Calculated properties

Crystal	Symmetry	System	Functional	Atomic volume [Å³ per atom]	measured
CsSrRu2Rh2Ge2As2	P-4m2	-	r2SCAN	21.8	-
Na8Bi7SbO24	R3, no. 146	-	HSE06	14.2	-
RbPt2IrSe6	P-31m, no. 162	-	r2SCAN+rVV10	28.6	-
LiCuGa2S4	I-4	-	r2SCAN	19.1	-
Pt3Si	Pm-3m	-	r2SCAN	16.1	-
HgTiTe2	P6_3/mmc, no. 194	-	r2SCAN	29.7	-
Pb2LaCl2F5	Cmcm, no. 63	-	r2SCAN+rVV10	16.9	-
cubic barium zirconium oxide	-	-	r2SCAN	14.9	volume = 14.73 Å³/atom (diffraction)
LuUO4	R-3m, no. 166	-	r2SCAN	12.5	-
Ga3HfSe3S2	P3m1	-	r2SCAN	24.9	-
La2RuN3	Immm, no. 71	-	r2SCAN	15.5	-
Ca2Sb2O7 (calcium pyroantimonate)	Imma, no. 74	-	r2SCAN	12.7	Ca2Sb2O7 (Fd-3m): volume = 12.27 Å³/atom (diffraction)
CsTi15AlSn4Bi4	Amm2	-	r2SCAN+rVV10	22.2	-
arsenopyrite-type RuSbTe	P21/c	-	r2SCAN+rVV10	22.2	-
FeB-type YPt	-	-	PBEsol	21.4	-
Nd5Pt3	P6_3/mcm, no. 193	-	r2SCAN	26.3	-
V28O43	P2, no. 3	-	r2SCAN	10.3	-
Hf3Pb2N2	P63/mmc	-	r2SCAN	18.6	-
Cs2RbCuWSeS4	P2_1/m, no. 11	-	r2SCAN+rVV10	33.2	-
Pd8AlGe2	Immm, no. 71	-	r2SCAN	15.0	-
Nb2SnB3	Immm, no. 71	-	r2SCAN	13.2	-
Zr2Co2Ga3Al7	Cmm2, no. 35	-	r2SCAN	15.8	-
In3AlO6	Cm	-	r2SCAN	12.8	-
Ta7InTe2	P4/mmm	-	r2SCAN+rVV10	21.9	-
Ca8Ni3Au5	Cmm2, no. 35	-	r2SCAN	24.0	-
SeO2 (selenious anhydride)	Ama2, no. 40	-	r2SCAN	14.8	SeO2 (P42/mbc): volume = 14.58 Å³/atom (139 K, diffraction)
Hf4Sn2C3	P-3m1, no. 164	no spin	r2SCAN	16.0	-
Mo11Re2Ge2	I4/mmm, no. 139	-	r2SCAN	15.4	-
Cs10Si4Te3	P1, no. 1	-	r2SCAN	48.1	-
Hf7Au6Al2N5	Cm, no. 8	-	r2SCAN	15.1	-
TmCuO2	Pnnm, no. 58	-	r2SCAN	12.6	-
Sr3InGa3O6(AsO4)2	P321	-	PBEsol	13.7	-